DFT results

HSE03 run on Sr5CaAg4Zn2 (space group C2/m) finished: volume = 30.2 Å³ per atom
SG4 run on HfTiWN3 (space group I4mm) finished: volume = 10.3 Å³ per atom
PET-OMat-S (machine-learned potential) run on Ga2Al3As4Bi (space group R3m) finished: volume = 25.5 Å³ per atom
MACE-MPA-0+D3(BJ) (machine-learned potential) run on alpha-V2O5 (space group Pmmn) finished: volume = 13.1 Å³ per atom; vs experiment: volume 12.91 Å³/atom (diffraction)
PET-OMAD-S (machine-learned potential) run on K2NaLiZn2Se4 (space group C222) finished: volume = 23.8 Å³ per atom
LDA run on CuInSn (space group P42/mmc) finished: volume = 20.5 Å³ per atom
SevenNet-l3i5 (machine-learned potential) run on LiAg2Ga3O6 (space group C2/m) finished: volume = 12.2 Å³ per atom
SevenNet-l3i5 (machine-learned potential) run on half-Heusler TiPtGe, at 15 GPa finished: volume = 16.5 Å³ per atom